According to PET-OMAD-S+D3(BJ) (machine-learned potential), In5GaTe2Se4 [P3m1, #156] (remark: without LO-TO splitting) has a highest optical phonon frequency at Γ of 250 1/cm.
At the DFT (PBE) level, wurtzite InSb [P63mc] (remark: without LO-TO splitting) shows a highest optical phonon frequency at Γ of 166 1/cm. As measured, InSb (zincblende, F-43m) has a highest zone-centre phonon of 179.6 cm⁻¹ (300 K, polarized micro-Raman).
According to DFT (PBEsol), Hg4MgSeTe4 [I-4, #82] (remark: without LO-TO splitting) has a highest optical phonon frequency at Γ of 252 1/cm.
At the PET-OMAD-S (machine-learned potential) level, BaIn2 [P4/nmm, #129] (-4.5% uniaxial strain along [110], other dimensions held) (remark: without LO-TO splitting) shows a highest optical phonon frequency at Γ of 138 1/cm.
According to rev-vdW-DF2, B3N2As [P-6m2, #187] (remark: without LO-TO splitting) has a highest optical phonon frequency at Γ of 1400 1/cm.
At the PET-OMAD-S (machine-learned potential) level, TiSi [Cmmm, #65] (remark: without LO-TO splitting) shows a highest optical phonon frequency at Γ of 368 1/cm.
According to DFT (PBEsol), IrO2 [P42/mnm, #136] (-1.5% biaxial strain in the (001) plane) (remark: without LO-TO splitting) has a highest optical phonon frequency at Γ of 793 1/cm. Measurements on unstrained IrO2 (rutile, P42/mnm) find a highest zone-centre phonon of 752 cm⁻¹ (Raman scattering).
At the DFT (PBE) level, AuAg2Sb [P3m1, #156] (remark: without LO-TO splitting) shows a highest optical phonon frequency at Γ of 148 1/cm.
According to DFT (PBEsol), Ba3NP [Pm-3m, #221] (on the lattice of Sr3NP) (remark: without LO-TO splitting) has a highest optical phonon frequency at Γ of 194 1/cm.
At the PET-OMat-S (machine-learned potential) level, ordered Nb0.5Ta0.5O2 [Cmmm, #65] (remark: without LO-TO splitting) shows a highest optical phonon frequency at Γ of 667 1/cm.
According to PET-OMAD-S (machine-learned potential), Ga3Al2BN6 [P3m1, #156] (remark: without LO-TO splitting) has a highest optical phonon frequency at Γ of 1093 1/cm.
According to PW91, wurtzite BN (remark: without LO-TO splitting) has a highest optical phonon frequency at Γ of 1116 1/cm. As measured, BN (hexagonal, AA' stacking, P63/mmc) has a highest zone-centre phonon of 1366 cm⁻¹ (Raman spectroscopy).
At the PET-OMat-S (machine-learned potential) level, Mn5Ga3 [P63/mcm, #193] (remark: without LO-TO splitting) shows a highest optical phonon frequency at Γ of 316 1/cm.
At the SevenNet-0 (machine-learned potential) level, SiCO4 [P21] (remark: without LO-TO splitting) shows a highest optical phonon frequency at Γ of 1234 1/cm.
According to BLYP, wurtzite GaSb (remark: without LO-TO splitting) has a highest optical phonon frequency at Γ of 197 1/cm. As measured, GaSb (zinc blende, F-43m) has a highest zone-centre phonon of 225.6 cm⁻¹ (Raman scattering).
At the PET-OMat-S (machine-learned potential) level, HfH2 [Fm-3m] (on the lattice of TiH2) (remark: without LO-TO splitting) shows a highest optical phonon frequency at Γ of 1537 1/cm.
At the DFT (PBEsol) level, wurtzite GaN [P63mc, #186] (-1% uniaxial strain along [0001]) (remark: without LO-TO splitting) shows a highest optical phonon frequency at Γ of 686 1/cm. Experiment gives unstrained GaN (P63mc) a highest zone-centre phonon of 692 cm⁻¹ (300 K, inelastic x-ray scattering).
According to DFT (PBEsol), hcp Ir [P63/mmc, #194] (remark: without LO-TO splitting) has a highest optical phonon frequency at Γ of 207 1/cm.
According to DFT (PBE), Mo3Ag [Pm-3n] (remark: without LO-TO splitting) has a highest optical phonon frequency at Γ of 222 1/cm.
At the PBE+D3(BJ) level, GaSbSe2Te [R3m, #160] (remark: without LO-TO splitting) shows a highest optical phonon frequency at Γ of 205 1/cm.
At the DFT (PBEsol) level, ScGaN2 [P4/mmm] (remark: without LO-TO splitting) shows a highest optical phonon frequency at Γ of 551 1/cm.
At the PBE+D3(BJ) level, Sb2Te3 [R-3m, #166] (+4.5% uniaxial strain along [11-20]) (remark: without LO-TO splitting) shows a highest optical phonon frequency at Γ of 161 1/cm. When unstrained Sb2Te3 (rhombohedral, R-3m) is measured, the highest zone-centre phonon is 165 cm⁻¹ (Raman spectroscopy).
At the DFT (PBEsol) level, half-Heusler LiAlGe (remark: without LO-TO splitting) shows a highest optical phonon frequency at Γ of 340 1/cm.
According to DFT (PBE), ScGa2AlO6 [R3, #146] (remark: without LO-TO splitting) has a highest optical phonon frequency at Γ of 652 1/cm.